Computed values

Crystal, Symmetry, System, Method, Computed bandgap [eV], observed
gallium antimonide, P4/mmm, on the lattice of AlSb, RPBE, 0.00, "unstrained GaSb (zinc blende, F-43m): band gap = 0.81 eV (0 K, temperature-dependent photoluminescence)"
As1 B1 Ga1 Sb1, Pmm2, -, DFT-PBEsol, 0.00, -
ζ′-Au₅Sn, -, -1.5% biaxial strain in the (0001) plane, DFT-PBEsol, 0.00, "unstrained Au5Sn (R32): band gap = 0 eV (a metal, no gap)"
Nb1 S4 W1, P6̄m2, "+1% biaxial strain in the (0001) plane, other dimensions held", GFN1-xTB (tight binding), 0.00, -
As3Sb, Pm, at 1 GPa, LDA (VWN), 0.00, -
TiSi7C8, P3m1, -, DFT-PBE, 0.99, -
Bi4 Mg1 O12 Zn1, Pm, +1.6% biaxial strain in the (001) plane, HSE03, 0.78, -
yttrium fluoride, Pm3̄m, -, DFT-PBEsol, 7.32, -
cubic strontium titanate, Pm3̄m, at 4 GPa, DFT-PBEsol, 1.89, "SrTiO3 (perovskite, Pm-3m) at ambient pressure: band gap = 3.25 eV (indirect)"
Nb2 O3 Se1, P3m1, -, DFT (LDA), 0.00, -
Ba1 Hf2 O6 Sr1, P4/mmm, "+3% biaxial strain in the (001) plane, other dimensions held", DFT (LDA), 3.28, -
Al10 Ta1 W1, P312, -, DFT-PBEsol, 0.00, -
Mg1 O2 Sn1, P4mm, at 4 GPa, LDA (VWN), 0.89, -
Hf1 Mo4 Zr1, F4̄3m, at 5 GPa, DFT-PBEsol, 0.00, -
Ag1 La1 O1 Se1, P3m1, on the lattice of LaAgOTe, DFT-PBEsol, 0.00, -
C3 Mo2 N4 Ti5, Cm, "+3% biaxial strain in the (001) plane, other dimensions held", DFT-PBE, 0.00, -
CuAl2-type chromium diantimonide, -, spins alternating (100) planes, rSCAN, 0.00, "CrSb2 (Pnnm): band gap = 0.1 eV (single crystal, activated resistivity)"
Ge3 N8 Si3, P6̄, -1% uniaxial strain along [11-20], HSE06@PBE, 4.81, -
Ag2 Cu1 Sn1, P2₁/m, -, revPBE, 0.00, -
N2 Ta1 Ti1, P6̄, -, optB88-vdW, 0.00, -
K1 O6 Sc1 Ti2, Amm2, on the lattice of KScSn2O6, DFT-PBEsol, 2.35, -
Ba1 Ca1 O6 Ti2, Pmm2, -, DFT-r2SCAN, 2.39, -
gallium phosphide, -, -, DFT-r2SCAN, 1.91, "band gap = 2.26 eV (zinc blende, indirect)"
Ru2CuAl, Pmn21, "+4.5% biaxial strain in the (001) plane, other dimensions held", DFT-PBEsol, 0.00, -
Nb2 S8 Ti1 W1, Cm, -, DFT-HSE06, 0.00, -
Se6 Sn2 Ti1, -, "2D sheet, -1.5% uniaxial strain along a shortest lattice vector", DFT-PBEsol, 0.00, -
lithium chloride, Fm3̄m, at 3 GPa, HSE06@PBE, 8.19, LiCl (Fm-3m) at ambient pressure: band gap = 9.4 eV
Mo1 S3 Se1 Ti1, P3m1, "-1.5% uniaxial strain along [11-20], other dimensions held", PBE+D3(BJ), 0.00, -
SrCaW2O8, I-4, at 15 GPa, DFT-r2SCAN, 4.70, -
Ir1 Mo1 Pt1 W1, Pmm2, -2% uniaxial strain along [001], SCAN, 0.00, -
Bi1 Sb1 Te3, -, "2D sheet, +0.75% uniaxial strain in its plane, at right angles to a shortest lattice vector", DFT-PBEsol, 0.75, -
Al2 Ga1 In1 N4, P1, -, PBE0@PBE, 3.58, -